Formula & Space group & Functional & Remark & Debye characteristic temperature from elastic data [K] & experiment \\
\hline
ordered AlAs$_{0.5}$Sb$_{0.5}$ & Pmm2 & SevenNet-0+D3(BJ) (machine-learned potential) & - & 261.8 & - \\
titanium orthosilicate & I-4 & optB88-vdW & doubtful: it relaxed to a cell whose proportions differ from the given one's by over 8% & 266.6 & - \\
Zr$_{2}$N$_{2}$O & I4/mmm & DFT (r2SCAN) & - & 400.3 & - \\
ZnCaCd$_{2}$Mg$_{2}$S$_{6}$ & Cm & DFT (PBEsol) & - & 241.3 & - \\
InGa3Sb3As & Cm & DFT-LDA & - & 257.1 & - \\
FeTeSe & Pmn21 & DFT (PBEsol) & - & 417.1 & - \\
wurtzite gallium arsenide & P6$_{3}$mc & DFT (PBEsol) & - & 327.7 & GaAs (zinc blende, F-43m): Debye temperature 360 K (calorimetric) \\
BeKN & Cmce & DFT (PBEsol) & - & 585.3 & - \\
InTe & P63/mmc & PBE+D3 & - & 201.6 & InTe (I4/mcm): Debye temperature 169 K (single crystal, calorimetric, T^3 term of the specific heat) \\
In$_{3}$PAsSb & Imm2 & DFT (PBE) & - & 228.5 & - \\
wurtzite indium phosphide & P6$_{3}$mc & DFT (PBEsol) & - & 292.5 & InP (F-43m): Debye temperature 425 K \\
HfZrN2 & P4/mmm & DFT-LDA & - & 587.5 & - \\